Computed values

crystal, symmetry, system, theory, volume [Å³ per atom], experimental value
tetragonal barium titanium oxide, -, -, PW91, 13.3, "volume = 12.81 Å³/atom (298 K, diffraction)"
ScSbTe3, C2/m, -, PBE+D3(BJ), 28.8, -
hexagonal Cu6 Ir1 Rh1, P-6m2, at 12 GPa, LDA, 11.1, -
rock salt lithium chloride, Fm-3m, at 4.5 GPa, revPBE+D3(BJ), 14.2, LiCl (Fm-3m) at ambient pressure: volume = 17.00 Å³/atom (diffraction)
orthorhombic ordered Hf0.75Zr0.25O2, Pmm2, -, PBEsol, 10.9, -
CrB-type ThPt, -, -, r2SCAN, 24.7, -
monoclinic Be3 Cd1 O4, Pm, -, PBEsol, 9.5, -
greenockite (cadmium(II) sulfide), -, -, r2SCAN+D3(BJ), 25.1, volume = 25.12 Å³/atom (diffraction)
tetragonal Cd1 P2 Zr2, P4mm, at 10 GPa, PBEsol, 21.4, -
orthorhombic B2 Co1 Fe1, Pmn21, +0.75% biaxial strain in the (010) plane, MACE-MPA-0 (machine-learned potential), 7.8, -
hexagonal Ga2 La1, P6/mmm, +0.5% biaxial strain in the (0001) plane, r2SCAN, 24.1, unstrained Ga2 La1 (P6/mmm): volume = 23.71 Å³/atom (diffraction)
tetragonal ordered InP0.5As0.5, P-4m2, +1% biaxial strain in the (100) plane, PET-OMat-S (machine-learned potential), 28.4, -
rhombohedral perovskite BiAlO3, -, +2% biaxial strain in the (0001) plane, PBEsol, 11.3, -
chalcopyrite lithium aluminum ditelluride, -, -, PBE, 30.7, -
cubic Cu1 Fe1 Ni4 S8, F-43m, -, MACE-MPA-0 (machine-learned potential), 15.2, -
Ba2ScTaO6, Pmm2, +3% uniaxial strain along [100], PBE, 14.6, -
InGa5AlSb7, R3m, +0.8% biaxial strain in the (10-10) plane, PBE, 31.3, -
TaNbRu2, P4/mmm, +3% biaxial strain in the (100) plane, PET-OMat-S (machine-learned potential), 16.7, -
C15 ZrV2, Fd-3m, -, PET-OMAD-S (machine-learned potential), 15.9, volume = 17.23 Å³/atom (diffraction)
orthorhombic Cd1 Hg1 Se3 Zn1, Imm2, -, PBEsol, 26.4, -
tetragonal Cr2 N2 Nb1 W1, P4/nmm, -0.75% biaxial strain in the (100) plane, MACE-MPA-0 (machine-learned potential), 10.9, -
PbSi3C2Ge2, Pm, +1% uniaxial strain along [001], SevenNet-0 (machine-learned potential), 17.1, -
orthorhombic B7 P8 Sc1, Pmm2, -, GFN1-xTB (tight binding), 15.5, -
tetragonal Te5 Tl2, I4/m, -0.8% biaxial strain in the (110) plane, PBEsol, 32.9, -
rhombohedral C5 Ta4 Zr1, R-3m, +0.8% uniaxial strain along [0001], r2SCAN, 11.5, -
fluorite-type Al2Cu, -, -2% biaxial strain in the (001) plane, EAM (force field), 14.8, unstrained Al2Cu (I4/mcm): volume = 14.96 Å³/atom (diffraction)
tetragonal Cd1 Cl4 Cu1, I-4, -, PBE, 29.1, -
2H-WSe2, P63/mmc, -4.5% biaxial strain in the (0001) plane, r2SCAN+rVV10, 19.3, unstrained WSe2 (P63/mmc): volume = 20.15 Å³/atom (diffraction)
trigonal Ca1 Mg2 Sb2, P-3m1, -, SevenNet-l3i5+D3(BJ) (machine-learned potential), 27.5, volume = 28.51 Å³/atom (diffraction)
orthorhombic tin monocarbide (SnC), Pmma, -, rev-vdW-DF2, 18.6, -
pyrite-type osmium(IV) sulfide, Pa-3, -, PBEsol, 14.7, volume = 14.79 Å³/atom (diffraction)
trigonal ordered HgS0.5Se0.5, P3m1, -, LDA, 26.3, -